* fcc titanium: revTPSS second-order elastic constant C44 66.46 GPa, Poisson's ratio (Voigt–Reuss–Hill average) 0.338, polycrystalline longitudinal elastic wave velocity vl 6.074 km s⁻¹, polycrystalline transverse sound velocity 3.002 km s⁻¹, elastic Debye temperature θD 390.8 K [measured: Ti (P63/mmc): Poisson's ratio 0.31 (polycrystal, 298 K), longitudinal speed of sound 6.07 km/s (polycrystal, 295 K), transverse speed of sound 3125 m/s (298 K), Debye temperature 430 K (approximate value)]
* ordered W₀.₅Mo₀.₅N (P3̄m1, no. 164): MACE-MPA-0 (machine-learned potential) second-order elastic constant C44 211.2 GPa, Poisson's ratio (Voigt–Reuss–Hill average) 0.289, polycrystalline longitudinal elastic wave velocity vl 7.623 km s⁻¹, polycrystalline transverse sound velocity 4.153 km s⁻¹, elastic Debye temperature θD 641.1 K
* CoPtSn₄ (P4/mmm, no. 123): MACE-MPA-0 (machine-learned potential) second-order elastic constant C44 23.72 GPa, Poisson's ratio (Voigt–Reuss–Hill average) 0.345, polycrystalline longitudinal elastic wave velocity vl 3.697 km s⁻¹, polycrystalline transverse sound velocity 1.800 km s⁻¹, elastic Debye temperature θD 216.2 K
* Ag5As (R32): SevenNet-l3i5 (machine-learned potential) second-order elastic constant C44 11.28 GPa
* B4 magnesia: MACE-MPA-0 (machine-learned potential) second-order elastic constant C44 55.74 GPa, Poisson's ratio (Voigt–Reuss–Hill average) 0.318, polycrystalline longitudinal elastic wave velocity vl 8.222 km s⁻¹, polycrystalline transverse sound velocity 4.249 km s⁻¹, elastic Debye temperature θD 616.8 K [measured: MgO (Fm-3m): longitudinal speed of sound 9.5 km/s (298 K), transverse speed of sound 6.041 km/s, Debye temperature 950 K (from elastic constants, approximate value); MgO (phase not stated): Poisson's ratio 0.18 (zero pressure)]
* ordered SnS₀.₅Se₀.₅ (R3̄m, no. 166), keeping the Pb₂SSe lattice: PBEsol second-order elastic constant C44 37.83 GPa, Poisson's ratio (Voigt–Reuss–Hill average) 0.223, polycrystalline longitudinal elastic wave velocity vl 3.823 km s⁻¹, polycrystalline transverse sound velocity 2.283 km s⁻¹, elastic Debye temperature θD 250.7 K
* Mn₂O₆SnTi (R3, no. 146): SevenNet-l3i5 (machine-learned potential) second-order elastic constant C44 38.08 GPa, Poisson's ratio (Voigt–Reuss–Hill average) 0.359, polycrystalline longitudinal elastic wave velocity vl 6.492 km s⁻¹, polycrystalline transverse sound velocity 3.045 km s⁻¹, elastic Debye temperature θD 447.1 K
* LaLuO₆Sc₂ (P3̄m1, no. 164): MACE-MPA-0 (machine-learned potential) second-order elastic constant C44 80.01 GPa, Poisson's ratio (Voigt–Reuss–Hill average) 0.314, polycrystalline longitudinal elastic wave velocity vl 6.208 km s⁻¹, polycrystalline transverse sound velocity 3.233 km s⁻¹, elastic Debye temperature θD 444.9 K
* iron (Fm3̄m, no. 225): optB86b-vdW (remark: doubtful) second-order elastic constant C44 254.1 GPa, Poisson's ratio (Voigt–Reuss–Hill average) 0.251, polycrystalline longitudinal elastic wave velocity vl 7.676 km s⁻¹, polycrystalline transverse sound velocity 4.426 km s⁻¹, elastic Debye temperature θD 678.2 K [measured: Fe (Im-3m): longitudinal speed of sound 5.95 km/s (polycrystal, 295 K), Debye temperature 470 K (compiled low-temperature limit); Fe (bcc, Im-3m): transverse speed of sound 3.236 km/s (polycrystal); Fe (α, bcc, Im-3m): Poisson's ratio 0.28]
* ordered Cd₀.₅Zn₀.₅Te (R3m, no. 160): PET-MAD-S 1.6 (machine-learned potential) second-order elastic constant C44 16.11 GPa, Poisson's ratio (Voigt–Reuss–Hill average) 0.309, polycrystalline longitudinal elastic wave velocity vl 3.424 km s⁻¹, polycrystalline transverse sound velocity 1.801 km s⁻¹, elastic Debye temperature θD 189.3 K
* ordered ZnCl₁.₅Br₀.₅ (P3m1, no. 156): PET-OMat-S+D3(BJ) (machine-learned potential) second-order elastic constant C44 5.73 GPa
* Cu₂HgZr (Fm3̄m, no. 225): PBE second-order elastic constant C44 73.82 GPa, Poisson's ratio (Voigt–Reuss–Hill average) 0.327, polycrystalline longitudinal elastic wave velocity vl 4.209 km s⁻¹, polycrystalline transverse sound velocity 2.136 km s⁻¹, elastic Debye temperature θD 280.1 K